Simulation summary

Calculations on MgSbS₂Br (C2/m) with PET-OMat-S (machine-learned potential) yield a cell volume per atom of 24.3 Å^3/atom.
Calculations on Hf3NbC2N2 (P4mm) with MACE-MPA-0 (machine-learned potential) yield a cell volume per atom of 11.9 Å^3/atom.
Calculations on WZnAl₂ (I4̄m2) (-1% biaxial strain parallel to (001)) with DFT-PBEsol yield a cell volume per atom of 14.2 Å^3/atom.
With MACE-MPA-0 (machine-learned potential), we obtain for SrPb₄SeS₄ (Imm2) a cell volume per atom of 28.0 Å^3/atom.
With DFT-PBEsol, we obtain for Rh₃Al₅ (Cmm2) a cell volume per atom of 14.1 Å^3/atom.
With OFR2, we obtain for Pt₅Ni (P4/mmm) a cell volume per atom of 14.4 Å^3/atom.
Calculations on Sr3GeO (Imma) with DFT-HSE06 yield a cell volume per atom of 25.8 Å^3/atom. Experimentally, Sr3GeO (Pnma) has a volume of 25.73 Å³/atom (diffraction).
With DFT-r2SCAN, we obtain for Zr4Au (I4/mmm) a cell volume per atom of 21.9 Å^3/atom.
With DFT-r2SCAN, we obtain for La2Y2O4TeSe (Amm2) (-2% biaxial strain in the (001) plane) a cell volume per atom of 19.5 Å^3/atom.
With PET-MAD-S 1.6 (machine-learned potential), we obtain for CaBe₂As₂ (P3̄m1) a cell volume per atom of 17.7 Å^3/atom.
Calculations on AgCuAl (Fmmm) with DFT-PBEsol yield a cell volume per atom of 15.1 Å^3/atom.
With PET-OMat-S (machine-learned potential), we obtain for TiIr₄Al₃ (I4/mmm) a cell volume per atom of 14.2 Å^3/atom.
Calculations on In₂Al₃AsBi₄ (R3m) with DFT (LDA) yield a cell volume per atom of 31.2 Å^3/atom.
With DFT-PBEsol, we obtain for Cs3Ag3Sb2 (R-3m) a cell volume per atom of 35.6 Å^3/atom.
Calculations on SeF₆ (selenium(VI) fluoride) (Im3̄m) (pressurized to 8 GPa) with DFT (LDA) yield a cell volume per atom of 11.9 Å^3/atom.
Calculations on ScIn₂N₃ (Cmc2₁) with DFT-r2SCAN yield a cell volume per atom of 15.2 Å^3/atom.